Hf1 N5 Ti3 V1 (Cm) (-1% equibiaxial strain in (100)) was studied in r2SCAN, where its density of states within about 0.2 eV of the Fermi level equals 0.401 states/eV per atom, its energy relative to the unstrained cell equals 3.658 meV/atom and its mean in-plane stress, positive in tension equals -5.659 GPa.
ordered W<sub>0.5</sub>Mo<sub>0.5</sub>S<sub>0.25</sub>Se<sub>1.75</sub> (Cm) (+0.75% equibiaxial strain in (100)) was studied in PBE+D3(BJ), where its lattice constant a equals 25.96 Å, its lattice constant b equals 3.286 Å, its lattice constant c equals 5.690 Å, its density equals 8.026 g/cm³, its mean distance to the nearest neighbour equals 2.502 Å and its shortest distance from W to its first shell of neighbours equals 2.414 Å.
Within PBE, Al1 Cd1 In1 O4 (Imma) (+2.4% equibiaxial strain in (001)) is found to have a lattice constant a of 6.241 Å, a lattice constant b of 6.588 Å, a lattice constant c of 8.723 Å, a density of 5.893 g/cm³, a mean distance to the nearest neighbour of 2.031 Å and a shortest distance from O to its first shell of neighbours of 1.919 Å.
Within PBEsol, TaPbSe2 (P-6m2) is found to have a calculated band gap of 0.00 eV. When it is measured, the band gap is 0 eV (a metal, no gap).
wurtzite cadmium(II) selenide was studied in PET-OMAD-S (machine-learned potential), where its bulk modulus equals 51 GPa. When it is measured, the bulk modulus is 53 GPa (wurtzite).
Cd1 S3 Zn2 (P3m1) was studied in PET-OMAD-S (machine-learned potential), where its elastic constant C44 equals 22.89 GPa, its Poisson's ratio (Hill average) equals 0.329, its longitudinal speed of sound in a polycrystal equals 4.826 km/s, its transverse speed of sound in a polycrystal equals 2.438 km/s and its elastic Debye temperature equals 295.1 K.
Mo6 W1 (Fmmm) (-3% equibiaxial strain in (010)) was studied in PBEsol, where its volume equals 14.9 Å³/atom.
Within PBEsol, cotunnite (plumbous chloride) (+1.2% equibiaxial strain in (010)) is found to have a lowest optical phonon at the zone centre (negative if imaginary) of 21.93 cm⁻¹, a mean electronic relative permittivity of 5.137 and a long-wavelength refractive index (mean over directions) of 2.266. Experimentally, unstrained PbCl2 (Pnma) has an electronic permittivity of 4.5 (square of refractive index). Experimentally, unstrained PbCl2 (cotunnite, Pnma) has a refractive index of 2.199 (at 589 nm).
ordered NaCl<sub>0.8</sub>Br<sub>0.2</sub> (R-3m) (+2.4% (0001) biaxial strain, out-of-plane dimension fixed) was studied in LDA, where its hole mass (harmonic mean over directions) equals 1.197 m_e, its energy relative to the unstrained cell equals 5.161 meV/atom and its mean in-plane stress, positive in tension equals 1.518 GPa.
Within LDA, ordered In<sub>0.5</sub>Ga<sub>0.5</sub>Sb (P3m1) is found to have a lowest optical phonon at the zone centre (negative if imaginary) of 31.82 cm⁻¹.
As1 Br4 Cs1 (Cmmm) (same cell size and shape as CsAsI<sub>4</sub>) was studied in r2SCAN, where its calculated band gap equals 1.61 eV.
Within LDA, Sn1 Te4 V1 (P2/m) is found to have a net magnetic moment of 0.00 μB/atom.
Within PBE0@PBE, W4Se7Te (P3m1) is found to have a calculated smallest direct gap of 2.460 eV.
Ga2AlSb3 (Imm2) (+2.4% biaxial strain in the (001) plane) was studied in PBE, where its calculated band gap equals 0.00 eV.
Within r2SCAN, a 2D sheet of ordered In<sub>0.5</sub>Ga<sub>0.5</sub>Se (same cell size and shape as InGaS<sub>2</sub>) is found to have a mean electron effective mass of 0.48 m_e.
Within rigid-ion Morse (force field), cubic strontium titanium trioxide (shear strain of +1.5% between the [110] and [001] directions) is found to have an energy relative to the unstrained cell of 1.067 meV/atom and a shear stress of 1.889 GPa.
Within PET-MAD-S 1.6 (machine-learned potential), Ca2 Sb1 (I4/mmm) (same cell size and shape as Ca<sub>2</sub>Bi) is found to have a shear modulus (Hill average) of 25.63 GPa, a Young's modulus (Hill average) of 60.95 GPa, an elastic constant C11 of 61.23 GPa, an elastic constant C12 of 13.96 GPa, an elastic constant C13 of 15.41 GPa and an elastic constant C33 of 85.42 GPa.
Nb3 Re1 S4 Se4 (P3m1) (-2% equibiaxial strain in (0001)) was studied in rev-vdW-DF2, where its calculated band gap equals 0.00 eV.
Fe2Co4InSi (R-3m) was studied in PBE, where its lattice constant a equals 4.083 Å, its lattice constant c equals 20.38 Å, its density equals 8.301 g/cm³ and its mean distance to the nearest neighbour equals 2.393 Å.
ordered Zn<sub>0.75</sub>Cd<sub>0.25</sub>O (Cm) (same cell size and shape as Zn<sub>3</sub>GeO<sub>4</sub>) was studied in LDA, where its density of states within about 0.2 eV of the Fermi level equals 0.095 states/eV per atom.
Within PBE, Al1 N3 Sc1 Y1 (Amm2) (remark: doubtful) is found to have a hole mass (harmonic mean over directions) of 0.393 m_e.
ferroelectric lithium metaniobate was studied in PBEsol, where its lattice constant a equals 5.133 Å, its lattice constant c equals 13.81 Å, its density equals 4.674 g/cm³, its mean distance to the nearest neighbour equals 1.917 Å and its shortest distance from Nb to another atom equals 1.884 Å. As measured, it has a = 5.15, c = 13.865 Å (diffraction) and a density of 4.64 g/cm³ (trigonal, X-ray density).
Al2 Co1 Ru1 (P4/mmm) was studied in PBE (remark: without LO-TO splitting), where its highest zone-center phonon frequency equals 376 cm-1.
ScAlO<sub>3</sub> (scandium orthoaluminate) (R3c) was studied in GW (G0W0@PBE), where its calculated band gap equals 7.32 eV.
Within LDA, ordered Ga<sub>0.5</sub>Al<sub>0.5</sub>Sb (P3m1) (remark: doubtful: the gap is so narrow that the bands may be crossed or inverted) is found to have a calculated smallest direct gap of 0.094 eV.
Within r2SCAN, a sheet of Hf3Zr2S10 (+0.5% uniaxial strain along a shortest lattice vector) is found to have a lattice constant a of 3.678 Å, a lattice constant b of 31.66 Å, a mean distance to the nearest neighbour of 2.547 Å, a height between the outermost atoms of 2.886 Å, a shortest distance from Hf to its first shell of neighbours of 2.537 Å and a longest distance from Hf to its first shell of neighbours of 2.549 Å.
ordered Ge<sub>0.25</sub>Si<sub>0.75</sub>O<sub>2</sub> (Cmmm) (+0.8% equibiaxial strain in (001)) was studied in SevenNet-0 (machine-learned potential), where its energy relative to the unstrained cell equals 1.475 meV/atom and its mean in-plane stress, positive in tension equals 3.440 GPa.
GeTiCSn (P3m1) (on the lattice of GeSiCSn) was studied in r2SCAN, where its mean distance to the nearest neighbour equals 2.144 Å and its mean distance from the Ti site to its first shell of neighbours equals 1.971 Å.
Within r2SCAN, HfSi2O6 (C2) is found to have a calculated band gap of 5.76 eV.
Within PBEsol+D3(BJ), As1 Ba1 Ca1 I1 (Pmm2) is found to have a mean electron effective mass of 0.31 m_e.
Si2N2O (Cmc21) (+3% biaxial strain in the (001) plane, other dimensions held) was studied in LDA, where its calculated smallest direct gap equals 4.527 eV.
Within PBEsol, Co1 Ir1 (R-3m) (+2.4% [0001] uniaxial strain) is found to have a lattice constant a of 2.623 Å, a lattice constant c of 12.76 Å, a density of 16.46 g/cm³, a mean distance to the nearest neighbour of 2.610 Å, a shortest distance from Ir to its first shell of neighbours of 2.610 Å and a longest distance from Ir to its first shell of neighbours of 2.623 Å.